hexagonal CrNiP in P$\bar{6}$2m | HSEsol | computed band gap 0.0 eV
orthorhombic Ag$_2$ZnSiS$_2$Te$_2$ in Fmm2 | PBEsol | computed band gap 0.0 eV
monoclinic Au$_2$ZnSiS$_2$Te$_2$ in C2 | B3LYP | computed band gap 1.8 eV
monoclinic Cd$_4$Zn$_2$SeS$_3$Te$_2$ in C2 | HSE06 | computed band gap 1.4 eV
tetragonal ordered Sn$_{0.5}$Si$_{0.5}$O$_2$ in I$\bar{4}$, at 5 GPa | DSH | computed band gap 6.8 eV
tetragonal Ba$_2$LiAuO$_4$ in P4/mmm | HSE06 | computed band gap 2.5 eV
Au2Ag4Y4CaSr in Imm2 | HISS | computed band gap 0.0 eV
rhombohedral TaSe$_2$ in R$\bar{3}$m, +3.38% shear strain between [1-100] and [11-20] | HSE06+D3(BJ) | computed band gap 0.0 eV; vs expt.: unstrained TaSe2 (P63/mmc): band gap 0 eV (a metal, no gap)
tetragonal NaAgGa$_2$S$_4$ in I$\bar{4}$ | r2SCAN | computed band gap 2.2 eV
Sn2Se3S in Fmm2, on the lattice of Pb2Se3S | HISS | computed band gap 0.0 eV
monoclinic K$_2$AlInO$_4$ in P2/m, on the lattice of K2ScInO4 | HSE06 | computed band gap 3.7 eV
rhombohedral ordered Sr$_{0.5}$Ca$_{0.5}$O in R$\bar{3}$m, -4.5% biaxial strain in the (11-20) plane, other dimensions held | HSE06 | computed band gap 4.8 eV